Calculated properties

1. TaW7 [C2/m, No. 12], -1.5% biaxial strain in the (001) plane: EAM (force field) strain energy Es 12.27 meV per atom, mean in-plane stress σ∥ (positive = tensile) -8.278 GPa
2. TaNbO5 [Cm]: r2SCAN mean atomic volume 17.3 Å³/atom
3. Ga2CS [P3m1]: GW (G0W0 from PBE) computed direct band gap 2.188 eV
4. ordered W0.75Mo0.25SSe [Pmm2, No. 25], at 0.5 GPa: rev-vdW-DF2 first-shell S bond distance (max.) 2.432 Å, ΔV/V -1.131 %
5. zircon-type yttrium arsenate, +0.8% uniaxial strain along [100]: PET-MAD-S 1.6+D3(BJ) (machine-learned potential) strain energy Es 0.576 meV per atom, uniaxial normal stress (compression negative) 1.733 GPa
6. YSc4N5 [R-3m, No. 166]: PET-OMat-S (machine-learned potential) bulk modulus K 184 GPa
7. ordered LiTa0.5Nb0.5O3 [R3, No. 146], -1.6% uniaxial strain along [0001]: PET-OMat-S+D3(BJ) (machine-learned potential) strain energy Es 1.683 meV per atom, uniaxial normal stress (compression negative) -3.166 GPa
8. ilmenite CoMnO3, -1.5% uniaxial strain along [0001]: PBEsol lattice constant a 4.836 Å, c-axis length 13.45 Å, mass density 5.921 g/cm^3, mean NN distance 1.871 Å, shortest O–X distance (X in the first shell) 1.858 Å, first-shell O bond distance (max.) 2.105 Å [observed: unstrained CoMnO3 (ilmenite, R-3): a = 4.933, c = 13.71 Å (298 K)]
9. ZrVN2 [P4/mmm, No. 123]: SevenNet-0 (machine-learned potential) mean atomic volume 10.8 Å³/atom
10. SrAl2ZrO6 [R32, No. 155]: r2SCAN me* 1.42 mₑ
11. Cd3Mg3SSe5 [P3m1]: PET-OMAD-S (machine-learned potential) (remark: without LO-TO splitting) highest Γ-point phonon frequency 348 cm⁻¹
12. Pd4Au3Ag2Sn3 [P-3m1, No. 164], +1.2% biaxial strain in the (11-20) plane: PET-OMat-S (machine-learned potential) mean atomic volume 18.3 Å³/atom
13. wurtzite GaN [P63mc], +1% biaxial strain in the (0001) plane: RPBE+D3 mean atomic volume 12.3 Å³/atom [observed: unstrained GaN (P63mc): volume = 11.52 Å³/atom (diffraction)]
14. zinc-blende aluminum phosphide, -3% biaxial strain in the (110) plane: r²SCAN+D3(BJ) computed bandgap energy 1.46 eV [observed: unstrained AlP (F-43m): band gap = 2.5 eV (300 K)]
15. ordered Ta0.5Nb0.5N [P-6m2, No. 187], +4.5% uniaxial strain along [11-20], other dimensions held: LDA mean NN distance 2.209 Å, shortest Nb–X distance (X in the first shell) 2.218 Å, first-shell Nb bond distance (max.) 2.253 Å
16. MnFe3 [P4/mmm, No. 123]: LDA (VWN) N(E) within ~0.2 eV of EF 1.118 states/eV per atom, mean carrier speed at the Fermi energy 2.379 10⁵ m/s, electron spin polarization in an energy window around EF 40.80 %, largest local magnetic moment (spin contribution) 2.254 Bohr magnetons
17. CaCdF4 [R-3m, No. 166]: PBEsol computed direct band gap 4.416 eV
18. SbF3 [Fm-3m]: PBEsol (remark: doubtful) hole effective mass (harmonic mean over directions) 0.761 mₑ
19. carbon dioxide [Pna2_1, No. 33]: PBE mass density 3.107 g/cm^3, mean NN distance 1.393 Å, lattice constant a 4.120 Å, unit cell dimension b 5.615 Å, c-axis length 4.067 Å, mean distance between the carbon site and the 4 closest atoms 1.405 Å [observed: CO2 (solid, Pa-3): density = 1522 kg/m³ (213 K)]
20. PdNi2 [Immm, No. 71], spins alternating (110) planes: PBE largest local magnetic moment (spin contribution) 0.390 Bohr magnetons, total energy relative to the FM-initialised calculation 67.59 meV per Ni atom
21. Ca2LaTaN4 [I-4m2, No. 119]: PBEsol (remark: doubtful) N(E) within ~0.2 eV of EF 0.049 states/eV per atom
22. VSiC2 [P3m1, No. 156]: PBEsol magnetic moment 0.06 Bohr magnetons per atom
23. ordered NaCl0.8Br0.2 [R-3m, No. 166]: PBEsol lattice constant a 4.005 Å, c-axis length 49.06 Å, mass density 2.461 g/cm^3, mean NN distance 2.822 Å
24. Mn6SnO8 [Immm]: PBE+U magnetic moment 1.20 Bohr magnetons per atom